First-principles data

crystal; space group; case; theory; remark; result; measured
CrTiHfN3 (chromium titanium hafnium nitride); P3m1, trigonal; -; LAK; not the ground state; "DOS near EF (about ±0.4 eV) 0.311 states/eV per atom; electron spin polarization in an energy window around EF -7.62 %; max. atomic spin moment ms 2.617 μB"; -
LaRhGe2 (lanthanum rhodium germanide); Cmcm, orthorhombic; (001) surface plane, 4.3 Å film; r²SCAN+D3(BJ)-ATM; -; DOS near EF (about ±0.2 eV) 0.788 states/eV per atom; -
Li3NdBi2; P-3m1; -; HSE06; -; "DOS near EF (about ±0.2 eV) 0.625 states/eV per atom; electron spin polarization in an energy window around EF 72.55 %; max. atomic spin moment ms 3.483 μB"; -
ordered Ga0.25Al0.75P0.75As0.25; Pm, monoclinic; -; WC; -; "computed largest gap near EF 1.224 eV; computed energy gap between occupied and unoccupied states 1.224 eV"; -
intermetallic Ag2Cu5Al5; P3m1, trigonal; Ga_Al defect (site 4 of 5), 20% Ga; PBEsol+D3(BJ); -; DOS near EF (about ±0.4 eV) 0.299 states/eV per atom; -
AgS2 (silver sulfide); Fmmm, orthorhombic; Cu_Ag defect, 1 in 10; r2SCAN; doubtful: it includes the strain energy of another functional's geometry; substitutional energy -0.22 eV; -
ordered WS1.5Te0.5; -; Nb_W defect (next to 5 S and 1 Te) in a sheet, 1 in 12; PBEsol; doubtful; E_vac − EF 5.80 eV; -
Rh3Sn; Fmmm; -; HSE06; -; Debye temperature from elastic constants 360.8 K; -
ordered TaW0.5Mo0.5P2; P-6m2, hexagonal; -; PBEsol; -; "DOS near EF (about ±0.2 eV) 0.442 states/eV per atom; Hill-averaged shear modulus GH 140.0 GPa; VRH-averaged elastic modulus E 349.2 GPa; second-order elastic constant C11 338.0 GPa; second-order elastic constant C12 129.5 GPa; second-order elastic constant C13 177.6 GPa"; -
Tl3TaS4; I-43m; -; B1WC; -; "computed largest gap near EF 3.332 eV; computed energy gap between occupied and unoccupied states 3.332 eV"; band gap = 2.7 eV (optical absorption edge)
tungsten digermanide(101) surface; I4/mmm, tetragonal; 6.1 Å film; HSE06; -; DOS near EF (about ±0.2 eV) 0.528 states/eV per atom; -
bismuth selenoiodide; P21/m, monoclinic; atomically thin sheet, 2 layers; r²SCAN+D3(BJ); -; harmonic average of the effective mass of holes over crystal directions 1.604 m_0; -
intermetallic Ti7Al; Fm-3m, cubic; Ga_Al defect, 1 in 4; r2SCAN; -; "lattice parameter a 8.157 Å; ⟨d⟩ from the doped site to its 12 NNs 2.876 Å; relative change in mean atomic volume -0.298 %"; -
Mo3N2; R-3m; (10-11) surface, 7.3 Å film; HSE06; -; DOS near EF (about ±0.2 eV) 0.370 states/eV per atom; -
TaFeGe (tantalum iron germanide); P63mc, hexagonal; -; HSEsol; -; net magnetic moment μ 0.62 μB per atom; -
ordered Mg0.8Zn0.2S0.2Te0.4Se0.4; P1, triclinic; -; PBEsol; -; volume 27.1 A^3/atom; -
intermetallic SrMgLaIn(110) surface; P4mm, tetragonal; 13.9 Å film; MVS; -; DOS near EF (about ±0.2 eV) 0.731 states/eV per atom; -
AuCuAl; Ama2; Pd substituting for Au, 1 in 12; HSE06; -; DOS near EF (about ±0.4 eV) 0.223 states/eV per atom; -
titanium disilicide; P3212, trigonal; Mg_Si defect, 1 in 18; r²SCAN+D3(BJ)-ATM+SOC; -; DOS near EF (about ±0.4 eV) 0.458 states/eV per atom; -
intermetallic Ni4Cu5(110) surface; I4/mmm, tetragonal; 10.5 Å film; r2SCAN; -; specific surface energy 2.36 J/m^2; -
intermetallic BaMg2PtAu; I4mm, tetragonal; neutral Pt_Au defect, 25-atom cell; mBEEF; -; DOS near EF (about ±0.4 eV) 0.391 states/eV per atom; -
Nb2Cr3Si (niobium chromium silicide); P63/mmc, hexagonal; Ge_Si defect, 1 in 6; PBEsol; -; DOS near EF (about ±0.4 eV) 0.611 states/eV per atom; -
PbCd3S4 (lead cadmium sulfide); Pm, monoclinic; As_S defect (next to 3 Cd), 1 in 16; HSE06; doubtful; computed largest gap near EF 0.726 eV; -
HfV2WN2 (hafnium vanadium tungsten nitride); P4mm, tetragonal; (110) surface plane, 4.3 Å film; r2SCAN; -; specific surface energy 2.08 J/m^2; -
intermetallic Nb3V4Sn2(11-20) surface; P-3m1, trigonal; 6.7 Å film; HSE06; -; DOS near EF (about ±0.2 eV) 0.612 states/eV per atom; -
Mg3CuAl3Ge2 (magnesium copper aluminum germanide); P31m, trigonal; neutral Mg_i defect, 27-atom cell; SG4; -; DOS near EF (about ±0.4 eV) 0.276 states/eV per atom; -
intermetallic Ta8Ru; I4/mmm, tetragonal; -; PBEsol; without LO-TO splitting; top zone-centre optical mode 181 1/cm; -
BaRuPtO6 (barium ruthenium platinum oxide); P312, trigonal; (11-20) surface plane, 10.5 Å film; optB88-vdW; -; net magnetic moment μ 0.11 μB per atom; -
Mg3MoN4 (magnesium molybdenum nitride); Pmn21, orthorhombic; Ga_Mg defect (site 1 of 2), 1 in 12; HSE06; doubtful: it includes the strain energy of another functional's geometry; substitutional energy 2.65 eV; -
copper(I) tetracyanoborate; P-43m, cubic; Sb_C defect, 1 in 16; HSE12; doubtful: a hybrid seldom loses a moment, so this one has probably kept a false state from its start; "computed largest gap near EF 1.886 eV; computed energy gap between occupied and unoccupied states 0.000 eV; net spin magnetic moment per cell 0.000 μB; max. atomic spin moment ms 0.002 μB"; -
Sc2Ge (scandium germanide); P4/nmm, tetragonal; (100) surface plane, 10.1 Å film; HSE03; -; computed E_gap 0.00 eV; -
LaAuN (lanthanum gold nitride); P4/nmm, tetragonal; (100) surface plane, 3.6 Å film; HSE06; -; E_vac − EF 2.11 eV; -